With r2SCAN, we obtain for sphalerite (zinc sulfide) a formation energy of -1.00 eV per atom. In experiments on it, the formation enthalpy is -49.2 kcal/mol, or -1.07 eV/atom (zinc blende, 298 K).
Calculations on monoclinic InNa<sub>5</sub>S<sub>4</sub> (P2<sub>1</sub>/m) with PBE (remark: doubtful: it includes the strain energy of another functional's geometry) yield a formation energy of -1.04 eV per atom.
With TPSS, we obtain for monoclinic C<sub>8</sub>Ta<sub>7</sub>Zr (P2/m) (remark: doubtful: it includes the strain energy of another functional's geometry) a formation energy of -0.76 eV per atom.
With SevenNet-0 (machine-learned potential), we obtain for orthorhombic ordered Hf<sub>0.5</sub>Ti<sub>0.5</sub>O<sub>2</sub> (Pmmm) a formation energy of -3.28 eV per atom. In experiments on HfTiO4 (orthorhombic alpha-PbO2 type, disordered, Pbcn), the formation enthalpy is -2034 kJ/mol, or -3.513 eV/atom (powder, 298 K, oxide-melt solution calorimetry with tabulated oxide enthalpies).